Calculated properties

MS1 predicts that GaGeSb (P-3m1) has a formation energy of -0.02 eV/atom.
HSE06 predicts that NiAlSn (F-43m) has a formation energy of -0.41 eV/atom.
SG4 gives ScV2Ga4 (I4/mmm) a formation energy of -0.49 eV/atom.
PBEsol predicts that Hf2Ti4CN5 (P3m1) has a formation energy of -1.73 eV/atom.
r2SCAN gives ScTiPd2 (P4/mmm) a formation energy of -0.69 eV/atom.
PBEsol predicts that Ta2Ni (P4/nmm) has a formation energy of -0.15 eV/atom.
r2SCAN predicts that InAl2GaBAs5 (Cm) has a formation energy of -0.33 eV/atom.
r2SCAN gives RbZnP (P-6m2) a formation energy of -0.55 eV/atom.
r2SCAN-L predicts that SnGe5Si2 (Pmm2) (remark: doubtful: it includes the strain energy of another functional's geometry) has a formation energy of 0.05 eV/atom.
HSE06 predicts that HfPdZn2 (F-43m) has a formation energy of -0.48 eV/atom.
HSE06 gives SrSc2S4 (I422) (remark: doubtful: it includes the strain energy of another functional's geometry) a formation energy of -1.97 eV/atom.
r2SCAN-L predicts that YPdAu4 (R3m) (remark: doubtful: it includes the strain energy of another functional's geometry) has a formation energy of -0.51 eV/atom.
r2SCAN+rVV10 gives RhNiCuAl3 (Amm2) a formation energy of -0.51 eV/atom.
PBEsol predicts that SrSi (Pnma) has a formation energy of -0.51 eV/atom. Experiment gives SrSi (Cmcm) a formation enthalpy of -103.4 kJ/mol (powder, 298 K, Knudsen effusion mass spectrometry and weight loss).
HSE06 predicts that ordered Sr0.5Ca0.5N2 (C2) has a formation energy of -0.32 eV/atom.
SCAN+rVV10 predicts that ZnZr (P4/nmm) (remark: doubtful: it includes the strain energy of another functional's geometry) has a formation energy of -0.20 eV/atom.
PET-OMAD-S+D3(BJ) (machine-learned potential) gives gallium sesquiselenide (C2/m) a formation energy of -0.46 eV/atom. Experiment gives Ga2Se3 (phase not stated) a formation enthalpy of -406 kJ/mol, or -0.8416 eV/atom.
r2SCAN gives YVN2 (P63/mmc) a formation energy of -1.38 eV/atom.
MS0 predicts that Ti2NbCu3 (P-6m2) (remark: doubtful: it includes the strain energy of another functional's geometry) has a formation energy of 0.17 eV/atom.
GAM predicts that Li2MgGeS4 (I-4) (remark: doubtful: it includes the strain energy of another functional's geometry) has a formation energy of -0.89 eV/atom.
PET-OMat-S (machine-learned potential) gives WZn7 (Fm-3m) a formation energy of 0.05 eV/atom.
r2SCAN+SOC gives Ga3NP2 (C222) (remark: doubtful: it includes the strain energy of another functional's geometry) a formation energy of -0.38 eV/atom.
RPA@r2SCAN gives NaAg2AlF6 (R-3) a formation energy of -2.61 eV/atom.
PBEsol+D4 predicts that Cs3TeO4F (P-43m) has a formation energy of -1.73 eV/atom.